With r2SCAN, we obtain for tetragonal germanium (P4₁2₁2, #92) an average volume per atom of 23.3 Å³ per atom. Experimentally, Ge (Fd-3m) has a volume of 22.63 Å³/atom (298 K, diffraction). Calculations on trigonal Ge₂Te₃ (P3̄1m, #162) with r2SCAN+rVV10 yield an average volume per atom of 33.6 Å³ per atom. With r2SCAN+rVV10, we obtain for monoclinic intermetallic CoNi₂Pt₂ (C2/m, #12) an average volume per atom of 12.6 Å³ per atom. Calculations on orthorhombic potassium magnesium aluminum arsenide KMgAlAs₂ (Cccm, #66) with HSE06 yield an average volume per atom of 25.9 Å³ per atom. With r2SCAN, we obtain for cubic intermetallic Hf₄Ni₃CuSn₄ (P4̄3m, #215) an average volume per atom of 18.9 Å³ per atom. Calculations on orthorhombic barium copper fluoride Ba₂CuF₆ (Cmce, #64) with r2SCAN+U+rVV10 yield an average volume per atom of 14.8 Å³ per atom. When it is measured, the volume is 15.09 Å³/atom (diffraction). Calculations on GeSi3C4 (I-42m) with HSE06 yield an average volume per atom of 10.7 Å³ per atom. With r2SCAN, we obtain for tetragonal intermetallic SrSnBi₂ (P4/mmm, #123) an average volume per atom of 31.2 Å³ per atom.